MoPt2-type VPt2 (Immm) | LDA | enthalpy of formation -0.58 eV atom⁻¹; vs measured: formation enthalpy -111.6 kJ/mol (direct synthesis calorimetry at 1473 K)
cubic Laves phase HoPt2 | rVV10 | lattice parameter a 7.745 Å; vs measured: a = 7.586 Å (diffraction)
TlAsS2 (P21/c), on the r2SCAN+rVV10 structure | DD-r²SCANH with spin-orbit coupling | theoretical Eg 2.31 eV; vs measured: band gap 1.8 eV (lorandite)
PbBrF (P4/nmm) | r²SCAN, corrected for spin-orbit coupling | theoretical minimum direct band gap 2.64 eV